Zr₂NiIn (space group P4/mmm)
functional: HISS
bulk modulus: 122 GPa

Ga₄NP₂As (space group Cm), biaxially strained by +2.4% in the (001) plane, cell otherwise fixed
functional: GFN1-xTB (tight binding)
remark: without LO-TO splitting
highest zone-center phonon: 355 cm⁻¹

La2CuAuZn4SnGe (space group Amm2)
functional: HISS
density of states within about 0.4 eV of the Fermi level: 0.321 states/eV per atom
energy of mixing from La2CuAuZn4Ge2 and La2CuAuZn4Sn2 in the Amm2 structure: -0.535 meV/atom

Rb₂InBiI₆ (space group R-3), lattice parameters set to Cs₂InBiI₆ values
functional: DFT-PBEsol
lowest optical phonon at the zone centre (negative if imaginary): 23.19 cm⁻¹

AlBN₂ (space group P-4m2)
functional: DFT-PBEsol
volume: 8.0 Å³ per atom

scheelite-type YAsO4 (space group I41/a)
functional: DFT-r2SCAN
remark: without LO-TO splitting
highest zone-center phonon: 828 cm⁻¹
lab value: YAsO4 (I41/amd): highest zone-centre phonon 896 cm⁻¹ (Raman)

Ag₂ZnCl₄ (space group I-4)
functional: GFN1-xTB (tight binding)
volume: 27.4 Å³ per atom

Ti₂LiAl₃ (space group Cmmm)
functional: DFT-r2SCAN
volume: 15.8 Å³ per atom

Ga₂PSb (space group R3m), under uniaxial strain of -2.4% in the [0001] direction
functional: BEEF-vdW
density of states within about 0.2 eV of the Fermi level: 0.052 states/eV per atom
energy relative to the unstrained cell: 5.290 meV/atom
uniaxial stress, positive in tension: -2.680 GPa

KAgC2 (space group P42/mmc)
functional: DFT-r2SCAN
volume: 24.7 Å³ per atom

LaScNi₄In₂ (space group P-6m2)
functional: PET-OMat-S (machine-learned potential)
remark: without LO-TO splitting
highest zone-center phonon: 237 cm⁻¹

NaBiZr₂O₆ (space group Imm2)
functional: DFT-PBEsol
hole mass (harmonic mean over directions): 1.677 m_e

Sc₂HfN₃ (space group Immm)
functional: r2SCAN+rVV10
formation energy: -2.30 eV per atom

AuZn₅ (space group P-62m)
functional: DFT (LDA)
density of states within about 0.2 eV of the Fermi level: 0.166 states/eV per atom

Ta2NbWRu2 (space group Cmmm)
functional: DFT-HSE06
remark: without LO-TO splitting
highest zone-center phonon: 242 cm⁻¹

Y₂PtGa₃ (space group Cm)
functional: DFT-HSE06
density of states within about 0.2 eV of the Fermi level: 0.335 states/eV per atom

InGa₃NAs₃ (space group Cm)
functional: DFT-HSE06
volume: 20.9 Å³ per atom

CoPtSi₂ (space group Pmc2₁)
functional: DFT-PBEsol
bulk modulus: 206 GPa

CdN₂ (space group P6/mmm)
functional: DFT-r2SCAN
lowest optical phonon at the zone centre (negative if imaginary): 39.31 cm⁻¹

Al₃GaC₂O₂ (space group Fmm2), under uniaxial strain of -0.8% in the [010] direction
functional: DFT-HSE06
calculated band gap: 1.88 eV

L10 AuCu (space group P4/mmm), +2% uniaxial strain along [110]
functional: DFT-r2SCAN
lattice constant a: 2.903 Å
lattice constant c: 3.442 Å
density: 14.92 g/cm³
mean distance to the nearest neighbour: 2.674 Å
shortest distance from Au to its first shell of neighbours: 2.674 Å
longest distance from Au to its first shell of neighbours: 2.903 Å
lab value: unstrained AuCu (tetra-auricupride, P4/mmm): density 15.03 g/cm³; unstrained AuCu (P4/mmm): a = 2.8, c = 3.67 Å (X-ray diffraction)

Cu2STe (space group P-4m2)
functional: MACE-MPA-0 (machine-learned potential)
elastic constant C44: 24.77 GPa
Poisson's ratio (Hill average): 0.384
longitudinal speed of sound in a polycrystal: 3.816 km/s
transverse speed of sound in a polycrystal: 1.654 km/s
elastic Debye temperature: 200.5 K

Au₄Cd₂Sn₃BiSb₂ (space group I-42m)
functional: MACE-MPA-0 (machine-learned potential)
volume: 25.8 Å³ per atom

Ti₃Ge₅As (space group C2)
functional: DFT-PBEsol
elastic Debye temperature: 502.0 K

MnZnSe2 (space group R-3m)
functional: DFT-PBEsol
remark: not the ground state
elastic constant C12: 33.55 GPa
elastic constant C13: 53.44 GPa
elastic constant C33: 132.7 GPa
elastic constant C44: 32.07 GPa
largest spin moment on one atom: 4.258 μB
Poisson's ratio (Hill average): 0.290

SrCaZn₂Te₂O₁₀ (space group C2)
functional: EV93
electron effective mass: 0.39 electron masses

Ag₂SiTe₃ (space group P2₁/c)
functional: SevenNet-0 (machine-learned potential)
lowest optical phonon at the zone centre (negative if imaginary): 22.24 cm⁻¹

AlNb4 (space group C2/m)
functional: WC
density of states within about 0.2 eV of the Fermi level: 1.044 states/eV per atom

CuAgCdSiSe₂Te₂ (space group P1)
functional: MACE-MPA-0 (machine-learned potential)
transverse speed of sound in a polycrystal: 1.688 km/s
elastic Debye temperature: 186.6 K

ZrMo₂O₈ (space group C2/c), under uniaxial strain of -2% in the [100] direction
functional: DFT-PBEsol
remark: without LO-TO splitting
highest zone-center phonon: 1009 cm⁻¹

PdCuZn₂ (space group P4/mmm)
functional: PET-OMAD-S (machine-learned potential)
remark: doubtful: it relaxed to a cell whose proportions differ from the given one's by over 8%
bulk modulus: 136 GPa

SrAgO₂ (space group P4/mmm), uniaxial strain ∥ [001]: +1.6%, transverse dimensions constant
functional: DFT (LDA)
density of states within about 0.2 eV of the Fermi level: 0.161 states/eV per atom
mean Fermi velocity: 8.007 10⁵ m/s
energy relative to the unstrained cell: 1.738 meV/atom
uniaxial stress, positive in tension: 2.362 GPa